In2AlAs3 (space group P21) | GW (G0W0@r2SCAN) | computed largest gap near EF: 1.137 eV | computed electronic gap between occupied and empty levels: 1.137 eV
beta-CaB2H8 (space group P4_2/m, no. 84), Sr_Ca, substitution level 1/4 | PBEsol | computed largest gap near EF: 5.005 eV | computed electronic gap between occupied and empty levels: 5.005 eV
ordered Mg0.25Cd0.5Zn0.25O (space group C2/m, no. 12), Hg_Cd, substitution level 1/8 | r2SCANh | computed largest gap near EF: 1.658 eV | computed electronic gap between occupied and empty levels: 1.658 eV
scheelite-type calcium molybdenum oxide (space group I4_1/a, no. 88), Zr_Ca, substitution level 1/4 | DD-PBE0 | computed largest gap near EF: 2.675 eV | computed electronic gap between occupied and empty levels: 2.040 eV | total spin moment per cell: 2 Bohr magnetons; vs expt.: undoped CaMoO4 (I41/a): band gap 3.87 eV (powder, optical band gap)
Zn3SSe2 (space group P31m, no. 157), Cu_Zn (next to 4 Se), substitution level 1/18 | SCAN+rVV10 | computed largest gap near EF: 1.716 eV | computed electronic gap between occupied and empty levels: 0.000 eV
Rb2Zn2OS2 (space group C2/m, no. 12), S_i^{0}, supercell size: 28 atoms | PBEsol | computed largest gap near EF: 1.478 eV | computed electronic gap between occupied and empty levels: 1.478 eV
Mg3Cd4S6Se (space group Cm), Bi substituting for S (site 2 of 6), 1 in 12 | BLYP (remark: doubtful) | computed largest gap near EF: 0.431 eV
wurtz-stannite Cu2HgSiS4, Tl_Hg, substitution level 1/4 | HSE06 (remark: doubtful: a hybrid seldom loses a moment, so this one has probably kept a false state from its start) | computed largest gap near EF: 1.172 eV | computed electronic gap between occupied and empty levels: 0.000 eV | total spin moment per cell: 0.000 Bohr magnetons | maximum atom-resolved spin moment: 0.000 Bohr magnetons
MgCd3S3Se (space group P3m1), neutral S vacancy (site 1 of 3), 32-atom cell | r2SCAN+D3(BJ) | computed largest gap near EF: 1.783 eV | computed electronic gap between occupied and empty levels: 1.783 eV
calcium diiodide, isolated sheet | PBEsol | computed largest gap near EF: 3.746 eV | computed electronic gap between occupied and empty levels: 3.746 eV
platinum dinitride (space group Pa-3, no. 205) | N12 | computed largest gap near EF: 1.506 eV | computed electronic gap between occupied and empty levels: 1.506 eV
In3Al3P4As2 (space group P3m1, no. 156) | r2SCAN+D3(BJ) | computed largest gap near EF: 1.415 eV | computed electronic gap between occupied and empty levels: 1.415 eV
ordered Sn0.4Ge0.2Si0.4 (space group P-1, no. 2) | HSE06 (remark: doubtful: the k-points may have missed a band edge, or a crossing of bands) | computed largest gap near EF: 0.413 eV | computed electronic gap between occupied and empty levels: 0.413 eV
calcium dicarbide-III, Si_C (4-fold site), substitution level 1/48 | GAM | computed largest gap near EF: 1.273 eV | computed electronic gap between occupied and empty levels: 1.273 eV
CdInGaO4 (space group Cm), H substituting for O (next to 2 Cd, 1 Ga and 1 In), 1 in 16 | r2SCAN+D3(BJ)-ATM | computed largest gap near EF: 1.251 eV | computed electronic gap between occupied and empty levels: 0.000 eV
NaBC (space group P6_3/mmc, no. 194), Sr_Na, doped with 7.14% strontium | mTASK | computed largest gap near EF: 1.175 eV | computed electronic gap between occupied and empty levels: 0.000 eV
gillardite (H6Cu3NiO6Cl2), O_i^{0}, supercell size: 36 atoms | GW (G0W0@r2SCAN) (remark: doubtful) | computed largest gap near EF: 2.985 eV | computed electronic gap between occupied and empty levels: 2.985 eV
chalcocyanite (cupric sulfate) | HSE06 (remark: not the ground state; doubtful) | computed largest gap near EF: 3.457 eV
thallous chloroplatinate (space group Fm-3m, no. 225), Fe_Pt, substitution level 1/4 | HSEsol | computed largest gap near EF: 2.172 eV | computed electronic gap between occupied and empty levels: 0.000 eV | total spin moment per cell: 4 Bohr magnetons | maximum atom-resolved spin moment: 3.804 Bohr magnetons
In3GaSe2S2 (space group Pm) | HSE06+D3(BJ) | computed largest gap near EF: 1.428 eV | computed electronic gap between occupied and empty levels: 1.428 eV
CsRbAuP (space group Amm2, no. 38), S_P (6-fold site), substitution level 1/8 | HSE06 | computed largest gap near EF: 1.210 eV | computed electronic gap between occupied and empty levels: 0.000 eV
Sr2GeSe4 (space group Ama2, no. 40), As_Se (3-fold site), substitution level 1/16 | HISS | computed largest gap near EF: 1.552 eV | computed electronic gap between occupied and empty levels: 1.552 eV | total spin moment per cell: 1 Bohr magnetons | maximum atom-resolved spin moment: 0.415 Bohr magnetons; vs expt.: undoped Sr2GeSe4 (Ama2): band gap 2.0 eV (optical)
kotoite-type Mn3B2O6, S_O (site 1 of 2), substitution level 1/24 | HSE06 (remark: not the ground state) | computed largest gap near EF: 3.299 eV | computed electronic gap between occupied and empty levels: 3.299 eV | total spin moment per cell: 60 Bohr magnetons | maximum atom-resolved spin moment: 4.470 Bohr magnetons
Sr6SeTe5 (space group C2/m, no. 12), Se_Te^{0} (site 3 of 3), supercell size: 36 atoms | HISS | computed largest gap near EF: 2.871 eV | computed electronic gap between occupied and empty levels: 2.871 eV